DFT results

Task: estimate the HSE06+D3 result for monoclinic GaBiO3 (Pc).
Answer: mean atomic volume 12.6 A^3/atom

Task: estimate the r2SCANh result for tetragonal TaLuO4 (P4/nbm).
Answer: mean atomic volume 11.6 A^3/atom
In the lab, TaLuO4 (P2/c) shows a volume of 11.92 Å³/atom (diffraction).

Task: estimate the r2SCAN+rVV10 result for orthorhombic Au3Cs3P2 (Cmce).
Answer: mean atomic volume 32.5 A^3/atom

Task: estimate the DFT-HSE06 result for monoclinic ThAu2BaO4 (C2/m).
Answer: mean atomic volume 20.6 A^3/atom